DFT results

Rb2Cu2TiS4 (space group P42/mcm) / MS2 / unit-cell parameter a 5.568 Å / cell length c 13.269 Å [measured: a = 5.605, c = 13.154 Å (153 K, diffraction)]
olivine-type Cd2GeO4 (space group Pnma) / PBEsol / unit-cell parameter a 11.191 Å / b-axis lattice constant 6.560 Å / cell length c 5.212 Å [measured: a = 11.12, b = 6.57, c = 5.19 Å (diffraction, on the paper's own axes)]
chalcopyrite CuInSe2 (space group I-42d) / optB86b-vdW / unit-cell parameter a 5.824 Å / cell length c 11.726 Å [measured: a = 5.789, c = 11.612 Å (chalcopyrite, 298 K)]
cobalt phosphorus trisulfide (space group #12) / r2SCAN / unit-cell parameter a 5.915 Å / b-axis lattice constant 10.226 Å / cell length c 6.870 Å / angle between the a and c axes 106.98 degrees [measured: a = 5.844, b = 10.127, c = 6.562 Å (monoclinic C2/m, diffraction, on the paper's own axes)]
EuIn2As2 (space group #194) / r²SCAN0 / unit-cell parameter a 4.218 Å / cell length c 17.998 Å [measured: a = 4.205, c = 17.887 Å (hexagonal)]
yttrium tritelluride (space group #63) / r2SCAN / unit-cell parameter a 4.331 Å / b-axis lattice constant 26.308 Å / cell length c 4.334 Å
CdI2-type ferrous iodide / RPBE / unit-cell parameter a 4.143 Å / cell length c 8.601 Å [measured: a = 4.04, c = 6.74 Å (CdI2 type)]
calcite-type ferrous carbonate / rVV10 / unit-cell parameter a 4.725 Å / cell length c 15.304 Å [measured: a = 4.689, c = 15.373 Å (siderite)]
BiVO2(SeO3)2 (space group #14) / PBE+D3 / unit-cell parameter a 6.818 Å / b-axis lattice constant 7.179 Å / cell length c 27.314 Å / angle between the a and c axes 90.10 degrees
Ni2In-type MnPtGa / BLYP / unit-cell parameter a 4.398 Å / cell length c 5.741 Å [measured: a = 4.334, c = 5.583 Å (single crystal, 300 K, single-crystal X-ray diffraction)]
Eu3S4 (space group I-43d) / PBE / unit-cell parameter a 8.569 Å [measured: a = 8.314 Å (diffraction)]
barium copper sulfur fluoride (space group #129) / SCAN / unit-cell parameter a 4.081 Å / cell length c 9.056 Å [measured: a = 4.123, c = 9.033 Å]
zinc monoarsenide (space group #61) / r2SCAN / unit-cell parameter a 5.676 Å / b-axis lattice constant 7.240 Å / cell length c 7.563 Å [measured: a = 5.677, b = 7.28, c = 7.559 Å (X-ray diffraction, on the paper's own axes)]
Sr4V2O4(Se2O5)(SeO3)4 (space group #43) / PBE+U / unit-cell parameter a 12.259 Å / b-axis lattice constant 26.124 Å / cell length c 13.281 Å [measured: a = 12.158, b = 25.161, c = 12.859 Å (296 K, diffraction, on the paper's own axes)]
La3CuO2S3 (space group Pnma) / PBE0 / unit-cell parameter a 14.044 Å / b-axis lattice constant 3.935 Å / cell length c 12.547 Å [measured: a = 14.032, b = 3.934, c = 12.521 Å (diffraction, on the paper's own axes)]
EuOs4Sb12 (space group Im-3) / r²SCANh / unit-cell parameter a 9.332 Å [measured: a = 9.319 Å (X-ray diffraction)]